DFT results

- L12 scandium trialuminide, under 10 GPa: DFT (LDA) DOS within ~0.2 eV of EF 0.268 states/eV per atom, Fermi-surface average of vF 8.284 10⁵ m/s
- ScAuGe (P63mc): revPBE (remark: doubtful) DOS within ~0.2 eV of EF 0.178 states/eV per atom
- cubic zirconium monoboride: DFT-PBEsol DOS within ~0.2 eV of EF 0.578 states/eV per atom, Fermi-surface average of vF 6.467 10⁵ m/s, G_Hill 86.73 GPa, E_VRH 222.3 GPa, single-crystal elastic constant C11 386.6 GPa, single-crystal elastic constant C12 61.55 GPa
- yttrium hexaboride (YB6) (No. 221): DFT (LDA) DOS within ~0.2 eV of EF 0.122 states/eV per atom
- 3C-metallic silver: DFT (LDA) DOS within ~0.2 eV of EF 0.257 states/eV per atom, Fermi-surface average of vF 14.35 10⁵ m/s, intraband plasma frequency ωp (isotropic average) 9.359 eV, directionally averaged resistivity–mean free path product 8.156 10⁻¹⁶ Ω m² [experiment: plasma energy = 8.81 eV]
- ScPt2Ga (No. 225): DFT (LDA) DOS within ~0.2 eV of EF 0.448 states/eV per atom, Fermi-surface average of vF 7.015 10⁵ m/s
- Sc2BC2 (I4/mmm): DFT-PBEsol DOS within ~0.2 eV of EF 0.364 states/eV per atom
- hcp Y (P63/mmc), +1% biaxial strain in the (0001) plane: DFT (r2SCAN) DOS within ~0.2 eV of EF 1.844 states/eV per atom, Fermi-surface average of vF 2.860 10⁵ m/s, intraband plasma frequency ωp (isotropic average) 3.894 eV, free-carrier plasma energy in the ab plane 3.184 eV, c-axis Drude plasma frequency 5.021 eV, directionally averaged resistivity–mean free path product 10.98 10⁻¹⁶ Ω m²
- Ni2AgGe (No. 225), at the lattice parameters of Ni2AgSn: DFT (r2SCAN) DOS within ~0.2 eV of EF 0.662 states/eV per atom, Fermi-surface average of vF 5.098 10⁵ m/s, highest spin magnetic moment among all atomic sites 0.000 Bohr magnetons
- W3Ag (No. 221): DFT-PBE DOS within ~0.2 eV of EF 0.571 states/eV per atom, Fermi-surface average of vF 6.112 10⁵ m/s
- Ru3Pt (No. 187): DFT (r2SCAN) DOS within ~0.2 eV of EF 0.781 states/eV per atom, Fermi-surface average of vF 5.211 10⁵ m/s
- purple plague (gold dialuminide): DFT-PBE DOS within ~0.2 eV of EF 0.304 states/eV per atom, Fermi-surface average of vF 11.05 10⁵ m/s
- rutile-type iridium(IV) oxide, -0.75% isotropic strain within the (100) plane: optB88-vdW DOS within ~0.2 eV of EF 0.500 states/eV per atom, strain energy per atom 1.201 meV atom⁻¹, half-trace of the in-plane stress tensor (compression negative) -2.377 GPa
- Nb2AlC MAX phase, (10-10) plane strained biaxially by -4.5%, remaining dimensions unchanged: DFT-PBE DOS within ~0.2 eV of EF 0.356 states/eV per atom
- Sc3ZnC (No. 221): DFT-PBEsol DOS within ~0.2 eV of EF 1.447 states/eV per atom, G_Hill 50.95 GPa, E_VRH 130.5 GPa, single-crystal elastic constant C11 149.7 GPa, single-crystal elastic constant C12 74.29 GPa, single-crystal elastic constant C44 62.36 GPa
- C15 LaRh2 (No. 227): DFT (r2SCAN) (remark: doubtful) DOS within ~0.2 eV of EF 0.459 states/eV per atom
- CoNiSn2 (P4/mmm): DFT (r2SCAN) DOS within ~0.2 eV of EF 0.613 states/eV per atom, Fermi-surface average of vF 4.042 10⁵ m/s, G_Hill 15.59 GPa, E_VRH 45.04 GPa, single-crystal elastic constant C11 170.6 GPa, single-crystal elastic constant C12 123.8 GPa
- cubic zirconium(IV) carbide, +2.25% [110]/[001] shear strain: DFT-PBEsol DOS within ~0.2 eV of EF 0.153 states/eV per atom, Fermi-surface average of vF 5.388 10⁵ m/s, intraband plasma frequency ωp (isotropic average) 3.193 eV, directionally averaged resistivity–mean free path product 31.34 10⁻¹⁶ Ω m², strain energy per atom 3.140 meV atom⁻¹, shear stress 3.543 GPa
- ZrW3N4 (No. 221): DFT-PBEsol (remark: doubtful) DOS within ~0.2 eV of EF 0.549 states/eV per atom
- AgCd (Pm-3m): DFT-PBEsol DOS within ~0.2 eV of EF 0.246 states/eV per atom, Fermi-surface average of vF 15.62 10⁵ m/s, G_Hill 19.93 GPa, E_VRH 55.97 GPa, single-crystal elastic constant C11 99.93 GPa, single-crystal elastic constant C12 96.07 GPa
- rock-salt hafnium(IV) carbide (No. 225), [001] axis strained uniaxially by -3%: DFT-PBE DOS within ~0.2 eV of EF 0.137 states/eV per atom, intraband plasma frequency ωp (isotropic average) 3.542 eV, free-carrier plasma energy in the ab plane 3.539 eV, c-axis Drude plasma frequency 3.550 eV, directionally averaged resistivity–mean free path product 28.25 10⁻¹⁶ Ω m², product of resistivity and electron mean free path in the ab plane 28.36 10⁻¹⁶ Ω m²
- HfTi3N4 (No. 123): PBE+SOC DOS within ~0.2 eV of EF 0.407 states/eV per atom
- fcc palladium, -2% isotropic strain within the (001) plane: DFT-PBE DOS within ~0.2 eV of EF 2.170 states/eV per atom, Fermi-surface average of vF 2.832 10⁵ m/s, intraband plasma frequency ωp (isotropic average) 7.202 eV, free-carrier plasma energy in the ab plane 7.241 eV, c-axis Drude plasma frequency 7.123 eV, directionally averaged resistivity–mean free path product 4.134 10⁻¹⁶ Ω m² [experiment: unstrained Pd (Fm-3m): plasma energy = 5.46 eV (Drude fit by eye to infrared optical constants), plasma energy = 6.5 eV (crystalline, Drude range up to 0.16 eV, damping 0.16 eV, optical), plasma energy = 6.5 eV (crystalline, Drude fit)]
- fcc calcium metal (No. 225), (111) plane strained biaxially by +2%, remaining dimensions unchanged: DFT-PBE DOS within ~0.2 eV of EF 1.195 states/eV per atom, Fermi-surface average of vF 4.293 10⁵ m/s, intraband plasma frequency ωp (isotropic average) 4.620 eV, c-axis Drude plasma frequency 4.261 eV, directionally averaged resistivity–mean free path product 11.83 10⁻¹⁶ Ω m², product of resistivity and electron mean free path in the ab plane 11.17 10⁻¹⁶ Ω m²